- cubic TiH2, biaxially strained by +1% in the (001) plane: r²SCAN cell volume per atom 7.1 Å3/atom; vs experiment: unstrained TiH2 (Fm-3m): volume 7.25 Å³/atom (diffraction)
- rhombohedral potassium yttrium sulfide (KYS2) (space group R-3m): PBEsol (remark: without LO-TO splitting) highest-frequency Γ mode without LO–TO splitting 269 1/cm
- B1 LaP, under 2 GPa pressure: PBEsol (remark: doubtful) DOS near E_F (about ±0.2 eV) 0.124 states/eV per atom
- B1 MgSe: PBEsol cell volume per atom 20.2 Å3/atom
- B1 CaSe, uniaxially strained by +1.5% along [001]: HSE06 theoretical band gap 3.05 eV; vs experiment: unstrained CaSe (NaCl type, Fm-3m): band gap 3.85 eV (single crystal, 2 K, indirect, X conduction band to Γ valence band)
- CdZrO3 (space group R-3): PBEsol ε(0) 17.2
- diamond-cubic Ge (space group Fd-3m): PET-OMAD-S (machine-learned potential) shear modulus (VRH average) 39.44 GPa, isotropic Young's modulus in the Voigt–Reuss–Hill (VRH) scheme 97.98 GPa, elastic stiffness constant C11 101.6 GPa, elastic stiffness constant C12 44.11 GPa, elastic stiffness constant C44 48.73 GPa, Poisson's ratio from the Hill-averaged bulk and shear moduli 0.242; vs experiment: shear modulus 54.5 GPa (isotropic aggregate from single-crystal elastic data), Young's modulus 128 GPa, C11 128.5 GPa, C12 48.3 GPa (single crystal, 298 K), C44 66.7 GPa (diamond, 298 K), Poisson's ratio 0.28
- cubic yttrium sulfide (YS) (space group Fm-3m), at the lattice parameters of YSe: PET-OMat-S (machine-learned potential) K_0 49 GPa; vs experiment: YS (Fm-3m): bulk modulus 93 GPa (powder, high-pressure energy-dispersive XRD)
- cubic cesium titanium chloride (Cs2TiCl6) (space group Fm-3m): PET-OMAD-S (machine-learned potential) cell volume per atom 29.3 Å3/atom; vs experiment: volume 29.64 Å³/atom (diffraction)
- AlB2-type VB2 (space group P6/mmm): PBE DOS near E_F (about ±0.2 eV) 0.394 states/eV per atom, mean magnitude of the group velocity on the Fermi surface 4.992 10⁵ m/s, Drude plasma energy ħω_p averaged over directions 6.100 eV, bare in-plane plasma frequency ω_p,ab 5.834 eV, c-axis unscreened plasma energy 6.598 eV, ρ × λ (directional average) 7.173 10⁻¹⁶ Ω m²
- hexagonal magnesium zinc oxide (MgZnO2) (space group P-6m2), uniaxially strained by -2% along [1-100]: rigid-ion Morse (force field) cell volume per atom 11.0 Å3/atom
- cubic BaCl2: PET-OMAD-S (machine-learned potential) shear modulus (VRH average) 8.75 GPa, isotropic Young's modulus in the Voigt–Reuss–Hill (VRH) scheme 24.03 GPa, elastic stiffness constant C11 48.67 GPa, elastic stiffness constant C12 23.30 GPa, elastic stiffness constant C44 6.79 GPa, highest zone-center phonon frequency of the computed cell 181.8 1/cm
- cubic Mg2AgRh intermetallic (space group Fm-3m): LDA cell volume per atom 15.3 Å3/atom
- Ge2Si (space group I41/amd), +3% biaxial strain in the (001) plane: PBE ΔE vs. the undeformed cell 15.96 meV/atom, mean in-plane stress (negative in compression) 3.578 GPa
- alpha′-Ag3In (space group Pm-3m), -1.5% biaxial strain in the (001) plane: r²SCAN DOS near E_F (about ±0.2 eV) 0.282 states/eV per atom, mean magnitude of the group velocity on the Fermi surface 12.47 10⁵ m/s, Drude plasma energy ħω_p averaged over directions 8.585 eV, bare in-plane plasma frequency ω_p,ab 8.637 eV, c-axis unscreened plasma energy 8.478 eV, ρ × λ (directional average) 9.183 10⁻¹⁶ Ω m²
- cubic Ta (space group Im-3m), under 16 GPa pressure: PBEsol K_0 265 GPa; vs experiment: Ta (Im-3m) at ambient pressure: bulk modulus 196.3 GPa